Computed values

Q: What does DFT (PBEsol) give for MgNOY in Pmc21, orthorhombic?
A: The volume is 14.2 Å³/atom.

When RuGa3 (P42/mnm) is measured, the volume is 17.56 Å³/atom (diffraction).
Q: What does r2SCAN+rVV10 give for RuGa3 in P42/mnm?
A: The volume is 17.4 Å³/atom.

Task: estimate the r2SCAN meta-GGA result for Cl6CsNa2Sc in R3, rhombohedral.
Answer: volume 28.2 Å³/atom

Q: What does r2SCAN meta-GGA give for Mg4Te3Se in Pm-3m?
A: The volume is 25.0 Å³/atom.